DFT results

According to HSE06, neutral interstitial Li in Ga₅AlNP₅ (space group Pm) (24-atom simulation cell) has a calculated max. energy gap near EF of 0.730 eV and a calculated E_LUMO − E_HOMO of 0.000 eV.
At the optB88-vdW level, an Au-on-Al substitution (site 4 of 4) in kyanite (Al₂SiO₅) (space group P-1) (1 out of 8) (remark: doubtful: the moment doesn't fit the electron count, so bands are partly filled on this k-mesh) shows a calculated max. energy gap near EF of 2.943 eV and a calculated E_LUMO − E_HOMO of 0.000 eV. When undoped Al2SiO5 (kyanite, P-1) is measured, the band gap is 9.4 eV (300 K, normal-incidence specular reflectance).
According to r2SCAN+D3(BJ)-ATM, SrAg₂SnS₃Se (space group P1) has a calculated max. energy gap near EF of 0.500 eV and a calculated E_LUMO − E_HOMO of 0.500 eV.
At the PBEsol level, Pd substituting for Cu in Be2CuGaTe4 (space group I-42m) (1 in 4) shows a calculated max. energy gap near EF of 0.500 eV and a calculated E_LUMO − E_HOMO of 0.000 eV.
At the HSE06 level, a H-on-O substitution in BaB₂PbO₆ (space group R-3) (1 out of 24) shows a calculated max. energy gap near EF of 1.739 eV, a calculated E_LUMO − E_HOMO of 1.171 eV, a total magnetic moment per cell of 1 μB and a max. atomic spin moment ms of 0.191 μB.
At the r2SCAN0 level, TaAs (space group I4₁md) (remark: doubtful) shows a calculated max. energy gap near EF of 0.499 eV and a calculated E_LUMO − E_HOMO of 0.499 eV.
According to HISS, a S-on-O substitution (next to 1 Si) in Ba₃SiO₅ (space group I4/mcm) (1 out of 20) has a calculated max. energy gap near EF of 5.623 eV and a calculated E_LUMO − E_HOMO of 5.623 eV.
At the r2SCAN level, B substituting for Si (site 1 of 2) in MgCdSi2P4 (space group I-4) (1 in 8) shows a calculated max. energy gap near EF of 1.574 eV and a calculated E_LUMO − E_HOMO of 0.000 eV.
At the HSE12 level, a neutral Na monovacancy (next to 3 S and 3 Se) in Na₂Nb₂Se₃S (space group P3m1) (32-atom simulation cell) shows a calculated max. energy gap near EF of 0.879 eV and a calculated E_LUMO − E_HOMO of 0.000 eV.
At the HSE06 level, Ba2La2CoTe2O12 (space group R-3) shows a calculated max. energy gap near EF of 3.851 eV, a calculated E_LUMO − E_HOMO of 3.851 eV and a max. atomic spin moment ms of 2.701 μB. When it is measured, the ordered moment is 0.63 μB (for Co, 1.6 K, powder neutron diffraction).
According to HLE17, a Sr-on-Rb substitution (site 2 of 2) in ordered Cs₀.₂Rb₀.₈Br (space group Immm) (1 out of 12) has a calculated max. energy gap near EF of 5.623 eV and a calculated E_LUMO − E_HOMO of 0.000 eV.
According to r2SCAN+rVV10, Ba₂BiTaO₆ (space group R-3) has a calculated max. energy gap near EF of 2.893 eV and a calculated E_LUMO − E_HOMO of 2.893 eV. Measurements on Ba2BiTaO6 (R-3) find a band gap of 3.2 eV (film, 40 nm, optical absorption).